Computed values

Formula; Space group; Functional; Result; lab value
tetragonal InSrN; P4/nmm; r2SCAN+rVV10, from the Fermi surface; direction-averaged plasma frequency 3.88 eV; -
hexagonal WO₃; P6₃; a switching path (energies and Berry phases in r2SCAN); ideal polarisation reversal field 4.5 MV/cm; -
rhombohedral ZnPoF₆; R-3; DFT (r2SCAN); computed band-gap energy 4.72 eV; -
orthorhombic SnClF; Pnma; rev-vdW-DF2; V/N 22.4 Å^3/atom; volume 22.59 Å³/atom (diffraction)
triclinic CaIO₄H; P1; r2SCAN+rVV10; "crystal density 3.93 g/cm³; energy relative to competing phases 71 meV atom⁻¹; atomisation energy per atom 3.93 eV per atom"; -
hexagonal BiPt₂Sb; P-6m2; r2SCAN, for the best-conducting or the mean polarisation; lowest plasmon energy for the most conductive or the average polarisation 15.07 eV; -
cubic Ta₃N₄; Pm-3m; DFT-PBE; "crystal density 12.54 g/cm³; energy relative to competing phases 128 meV atom⁻¹; atomisation energy per atom 7.47 eV per atom; D(E_F) 0.22 per eV per atom"; -
rhombohedral InBiTe; R-3m; r2SCAN+rVV10; "crystal density 6.80 g/cm³; energy relative to competing phases 43 meV atom⁻¹; atomisation energy per atom 2.81 eV per atom; D(E_F) 0.05 per eV per atom"; -
rhombohedral Ge₃B₂O₆; R-3c; r2SCAN+rVV10; "mean effective mass m* of the heavier charge carrier 3.09 m_0; mean effective mass ratio max(m_e*, m_h*)/min(m_e*, m_h*) 1.09"; -
Sr2CaICl5; Pca21; r2SCAN+rVV10; enthalpy of formation -2.70 eV per atom; -
orthorhombic Mg₄SrSb; Cmcm; DFT-PBEsol; enthalpy of formation -0.35 eV per atom; -
cubic Ir₂ZnS₄; Fd-3m; r2SCAN+rVV10; static ε_r 11.7; -
tetragonal Al₂Ga₂Li; I4/mmm; DFT-PBEsol; ρ(300 K) 11.4 uOhm cm; -
rhombohedral Mn₅Tl₃O₁₄; R-3m; r2SCAN+U; "maximum atomic magnetic moment μ_max 3.50 μ_B; μ_0M_s 0.79 T; magnetic energy difference ΔE = E_other − E_FM (lowest-energy other order) 7 meV per magnetic atom"; -
cubic MgTe₃; Im-3m; DFT (r2SCAN); computed band-gap energy 0.00 eV; -
LuAlF6; P312; DFT (r2SCAN); total magnetic moment per atom 0.00 μB per atom; -